## CdZnO2 (R-3m)
AM05 results
remark: doubtful
DOS near E_F (about ±0.2 eV): 0.014 states/eV per atom

## ZnSnBr₆, atomically thin sheet
HSE06 results
E_vac − E_CBM: 4.74 eV

## trigonal AuCuSn₂ (P3̄m1), uniaxial [11̄00] strain of +3%
optB88-vdW results
DOS near E_F (about ±0.2 eV): 0.320 states/eV per atom

## stannite-type Cu₂CdSiTe₄
HSE06 results
calculated minimum direct band gap: 1.266 eV

## trigonal In₅AlN₆ (P3m1), biaxial ε_∥ = +1.5%, (0001) plane
PET-MAD-S 1.6 (machine-learned potential) results
E_strain: 5.394 meV per atom
average in-plane stress (tensile positive): 3.848 GPa

## CrMnPSb (P3m1), on the lattice of CrMnPAs
PBEsol results
DOS near E_F (about ±0.2 eV): 0.891 states/eV per atom
mean carrier speed at the Fermi energy: 2.582 10⁵ m/s
spin polarization near E_F: -15.30 %
largest atomic spin magnetic moment: 1.706 μB

## C (R-3m)
vdW-DF2 results
average volume per atom: 9.0 Å3/atom
measured: C (Fd-3m): volume 5.67 Å³/atom (313 K, diffraction)

## PbO-type iron(II) telluride
MACE-MPA-0 (machine-learned potential) results
remark: doubtful: it includes the strain energy of another functional's geometry
formation energy from the elements: -0.06 eV atom⁻¹

## trigonal ordered CdSe₀.₅Te₀.₅ (P3m1)
AM05 results
formation energy from the elements: -0.39 eV atom⁻¹

## trigonal PtAu₃Bi₂Sn₂ (P3m1), at a pressure of 2 GPa
PBE results
density of states at the Fermi energy: 0.432 states/eV per atom

## Be4I5Br3 (P1), at 1.5 GPa
LDA results
remark: doubtful
orientationally averaged effective hole mass (harmonic average): 0.899 m_0

## tetragonal Ba₃Ti₂SnO₉ (P4/mmm)
optB88-vdW results
remark: doubtful
orientationally averaged effective hole mass (harmonic average): 1.218 m_0

## rhombohedral AlInO₃ (R3c)
MACE-MPA-0 (machine-learned potential) results
G_VRH: 91.27 GPa
modulus of elasticity (Hill average): 231.7 GPa
elastic constant C11: 344.4 GPa
elastic constant C12: 148.3 GPa
elastic constant C13: 84.74 GPa
elastic constant C33: 231.5 GPa

## rhombohedral TiIn₃O₆ (R3)
PBE+U results
magnetic moment: 0.06 μB per atom

## trigonal ordered Cd₀.₅Zn₀.₅Te (P3m1)
PBEsol results
elastic constant C33: 87.30 GPa
elastic constant C44: 14.05 GPa

## orthorhombic BNbO₄ (Cmmm)
rev-vdW-DF2 results
calculated minimum direct band gap: 1.148 eV